Task: estimate the SCAN result for ordered CdSe0.25Te0.75 (R3m) ((10-10) plane strained biaxially by +3%).
Answer: calculated minimum direct band gap 0.429 eV

Q: What does PBE+D3(BJ) give for RbCaBr3 (Pm-3m) (remark: without LO-TO splitting)?
A: The highest optical phonon frequency at Γ is 214 cm⁻¹.

Q: What does PET-OMat-S (machine-learned potential) give for SnGeSi14 (P-4m2)?
A: The formation energy is 0.04 eV per atom.

Q: What does GW (G0W0 from LDA) give for ordered In0.5Al0.5Sb (P-4m2) (uniaxially strained by +1% along [100])?
A: The calculated bandgap is 0.91 eV.

Q: What does SevenNet-l3i5 (machine-learned potential) give for CdSnN2 (P3m1)?
A: The incompressibility is 110 GPa.

Measurements on AlCu (C2/m) find a formation enthalpy of -9.5 kcal/mol (298 K).
Q: What does PBEsol give for AlCu (P-1)?
A: The formation energy is -0.23 eV per atom.

Q: What does PBE give for MnPtAs (P-62m) (spins alternating (0001) planes)?
A: The calculated bandgap is 0.00 eV.

Task: estimate the PBE result for FeWSn2 (P2_1) ((010) plane strained biaxially by +0.8%).
Answer: cell length a 5.373 Å, cell parameter along the b axis 5.085 Å, lattice parameter c 5.380 Å, crystallographic density Dx 10.80 g/cm3, nearest-neighbor distance averaged over all atoms 2.673 Å and shortest W–neighbor distance in the first coordination shell 2.761 Å

Task: estimate the PBE result for CaCu5-type LaCu5 (P6/mmm).
Answer: DOS(EF) 0.696 states/eV per atom

Task: estimate the PBEsol result for ZrWN2 (P4/mmm) (at 3 GPa).
Answer: volume 10.7 Å3/atom

Task: estimate the PBE result for Pr10Mn3Sb3 (P-62m).
Answer: volume 30.8 Å3/atom

Task: estimate the PBEsol result for orthorhombic NbPO5.
Answer: electron band mass 0.81 m_e

Experiment gives FeB (Pnma) a = 5.505 Å (powder XRD, on the paper's own axes). Experiment gives unstrained FeB (Pnma) a density of 6.706 g/cm³ (X-ray).
Q: What does PBE give for β-FeB ((001) plane strained biaxially by -2.25%)?
A: The cell length a is 5.321 Å, the cell parameter along the b axis is 2.881 Å, the lattice parameter c is 4.083 Å, the crystallographic density Dx is 7.073 g/cm3, the nearest-neighbor distance averaged over all atoms is 1.939 Å and the shortest Fe–neighbor distance in the first coordination shell is 2.106 Å.

Q: What does LDA give for Sr3Pb3Nb4S16 (C2/m)?
A: The calculated bandgap is 1.46 eV.

Task: estimate the SevenNet-l3i5 (machine-learned potential) result for PtNi3Si4 (Pmc2_1) (uniaxially strained by +1% along [100]).
Answer: strain energy per atom 0.323 meV per atom and uniaxial stress (+ tensile, − compressive) 0.818 GPa

Task: estimate the HSE06@PBE result for a sheet of W2MoS3Se3 (+1.2% in-plane uniaxial strain perpendicular to the shortest lattice vector) (remark: doubtful).
Answer: IP 5.49 eV

Measurements on NbN (Fm-3m) find a volume of 10.47 Å³/atom (diffraction).
Q: What does PBE give for delta-NbN?
A: The volume is 10.7 Å3/atom.

Task: estimate the revTPSS result for BaSnPCl (R3m) (remark: doubtful: it includes the strain energy of another functional's geometry).
Answer: formation energy -1.17 eV per atom

Q: What does non-SCC DFTB+LJ (tight binding) give for 3R-MoS2 (uniaxially strained by +2.4% along [11-20])?
A: The calculated minimum direct band gap is 1.927 eV.

Task: estimate the PBEsol result for TiSiO4 (P21) (remark: doubtful: it relaxed to a cell whose proportions differ from the given one's by over 8%).
Answer: directionally averaged hole effective mass (harmonic mean) 1.786 m_e

Q: What does PET-OMat-S+D3(BJ) (machine-learned potential) give for ScInGa2O6 (R3) (ordered, space group R3, 75% unlike pairs)?
A: The volume is 11.1 Å3/atom.

Task: estimate the PBE result for ordered AgTa0.5Nb0.5O3 (R3).
Answer: calculated bandgap 2.01 eV

Q: What does rev-vdW-DF2 give for ordered WSe0.25Te1.75 (P3m1) (remark: doubtful)?
A: The electron band mass is 0.52 m_e.

Q: What does PBEsol give for L10 PdZn (P4/mmm) (remark: without LO-TO splitting)?
A: The highest optical phonon frequency at Γ is 215 cm⁻¹.